Q: What does PET-OMat-S+D3(BJ) (machine-learned potential) give for ordered Ge0.2Si0.8C (I-4m2) (+2.4% [110] uniaxial strain, lateral dimensions fixed)?
A: The elastic strain energy is 7.195 meV/atom and the applied uniaxial stress (σ > 0 for tension) is 8.940 GPa.

Task: estimate the GFN1-xTB (tight binding) result for Ge5Si (P2/m).
Answer: VRH shear modulus G 34.51 GPa, VRH Young's modulus 89.03 GPa, Poisson's ratio νH in the Hill approximation 0.290, calculated Vickers hardness (empirical relation) 5.211 GPa, longitudinal sound velocity vl (polycrystalline) 5.079 km s⁻¹ and shear sound speed (polycrystalline) 2.763 km s⁻¹

Task: estimate the DFT-PBE result for Mn2AuAl (P4/mmm).
Answer: volume per atom 15 A^3/atom

Q: What does DFT-PBEsol give for InGaS3 (R32) (remark: without LO-TO splitting)?
A: The ω_max(Γ) is 348 cm-1.

Q: What does DFT-r2SCAN give for ordered Mg0.5Zn0.5O (Cm) (under biaxial strain of +1% in the (100) plane)?
A: The lattice constant a is 21.13 Å, the unit-cell edge length b is 3.297 Å, the unit-cell edge length c is 5.669 Å, the mass per unit volume is 4.244 g cm⁻³, the avg. NN distance rNN is 1.973 Å and the shortest Zn nearest-neighbour distance is 1.971 Å.

Task: estimate the DFT-PBEsol result for ordered Hf0.8Zr0.2N (R-3m).
Answer: lattice constant a 3.180 Å, unit-cell edge length c 39.12 Å, mass per unit volume 12.73 g cm⁻³, avg. NN distance rNN 2.241 Å, shortest N nearest-neighbour distance 2.221 Å and distance from nitrogen to the furthest atom in its first coordination sphere 2.291 Å

Q: What does DFT-PBE give for barium zinc fluoride (R-3m)?
A: The theoretical direct band gap is 4.108 eV.

Task: estimate the DFT-PBE result for LiGa2 (P6/mmm) (remark: without LO-TO splitting).
Answer: ω_max(Γ) 254 cm-1

Task: estimate the DFT (LDA) result for Ge2BiSbTe5 (P1) (P1 order with 67% unlike pairs) (remark: doubtful: it includes the strain energy of another functional's geometry).
Answer: energy relative to the Cm ordering -2.313 meV/atom

Q: What does DFT-PBEsol give for Na6AsPSe8 (P-4) (+1.5% biaxial strain in the (001) plane)?
A: The volume per atom is 24 A^3/atom.

Task: estimate the DFT-PBEsol result for MnFe2CoNi8 (C2/m) (+2% axial strain in the [100] direction).
Answer: electronic DOS in a window of about ±0.4 eV centered on the Fermi energy 0.871 states/eV per atom, spin polarization near the Fermi level -42.25 % and maximum spin magnetic moment on a single atom 3.103 Bohr magnetons

Q: What does WC give for hcp niobium metal?
A: The electronic DOS in a window of about ±0.2 eV centered on the Fermi energy is 1.417 states/eV per atom and the mean Fermi speed is 4.674 10⁵ m/s.

Q: What does DFT-PBE give for Ta6CN2 (P-31m) (P-31m configuration, 33% heteroatomic pairs)?
A: The volume per atom is 14 A^3/atom.

Task: estimate the PW91 result for Ru2Al9 (P21/c).
Answer: electronic DOS in a window of about ±0.4 eV centered on the Fermi energy 0.373 states/eV per atom

Task: estimate the DFT-PBEsol result for TiSi2O6 (C2) (under biaxial strain of -2.4% in the (001) plane).
Answer: lattice constant a 9.181 Å, unit-cell edge length b 4.825 Å, unit-cell edge length c 5.681 Å, mass per unit volume 2.640 g cm⁻³, avg. NN distance rNN 1.653 Å and shortest Ti nearest-neighbour distance 1.806 Å

Q: What does DFT-PBEsol give for ordered Na0.5Li0.5AsSe2 (Cm) (-2% axial strain in the [010] direction) (remark: doubtful)?
A: The orientationally averaged effective hole mass (harmonic average) is 0.127 mₑ.

Task: estimate the DFT-PBEsol result for ordered Sn0.5GeSi1.5N4 (Pm).
Answer: orientationally averaged effective hole mass (harmonic average) 1.323 mₑ

Task: estimate the RPBE result for ordered Ba0.5Sr0.5Nb2O6 (P2/m).
Answer: theoretical E_gap 3.7 eV
In experiments on Ba0.5Sr0.5Nb2O6 (tetragonal tungsten bronze, P4bm), the band gap is 3.26 eV (ceramic, spectroscopic ellipsometry).

Q: What does PBE+D3(BJ) give for VSnSe4 (P-3m1) (+1.5% uniaxial strain along [11-20])?
A: The volume per atom is 22 A^3/atom.

Q: What does DFT-PBEsol give for mercuric selenide (Fm-3m) (constrained to the PbSe lattice)?
A: The electronic DOS in a window of about ±0.2 eV centered on the Fermi energy is 0.689 states/eV per atom, the mean Fermi speed is 5.080 10⁵ m/s, the c11 is 9.77 GPa, the c12 is 21.09 GPa and the c44 is 16.90 GPa.

Task: estimate the PBE+D3(BJ) result for monoclinic InSe (C2/m) (+2.25% biaxial strain in the (010) plane).
Answer: volume per atom 27 A^3/atom

Q: What does optB88-vdW give for wurtzite GaN (P63mc) (+1.2% uniaxial strain along [1-100])?
A: The elastic strain energy is 1.320 meV/atom and the applied uniaxial stress (σ > 0 for tension) is 2.955 GPa.

Q: What does DFT-PBE give for Y2Sc4InN7 (R3m) (+2% biaxial strain in the (11-20) plane)?
A: The theoretical direct band gap is 0.853 eV.

Q: What does DFT-PBEsol give for rock salt zirconium mononitride (Fm-3m)?
A: The volume per atom is 12 A^3/atom.
In the lab, it shows a volume of 11.99 Å³/atom (diffraction).

Q: What does DFT (LDA) give for BN (Fmm2)?
A: The total-energy difference E − E_P63/mmc is 0.17 meV/atom.

Task: estimate the DFT-r2SCAN result for a sheet of GeBi2SeTe3 (remark: doubtful).
Answer: conduction band minimum below the vacuum level 4.4 eV

Task: estimate the SevenNet-0 (machine-learned potential) result for La2PtPdBi2 (R3m).
Answer: bulk modulus B 70 GPa

Task: estimate the DFT-HSE06 result for HfWO5 (I4mm).
Answer: theoretical direct band gap 2.986 eV

Task: estimate the DFT-PBEsol result for ordered HgS0.5Te0.25Se0.25 (P-4m2) (under biaxial strain of +2.4% in the (110) plane).
Answer: lattice constant a 4.305 Å, unit-cell edge length c 24.94 Å, mass per unit volume 7.725 g cm⁻³, avg. NN distance rNN 2.623 Å, shortest Te nearest-neighbour distance 2.796 Å and distance from tellurium to the furthest atom in its first coordination sphere 2.800 Å

Task: estimate the DFT-PBEsol result for YGa2Al3N6 (P3m1).
Answer: volume per atom 12 A^3/atom

Q: What does DFT-PBEsol give for MgLa2O4 (I4/mmm)?
A: The electron effective mass is 0.54 mₑ.

Task: estimate the MS2 result for ordered Mg0.5Cd0.5Se (P3m1) (P3m1 configuration, 12% heteroatomic pairs) (remark: doubtful: it includes the strain energy of another functional's geometry).
Answer: energy relative to the P63mc ordering -0.046 meV/atom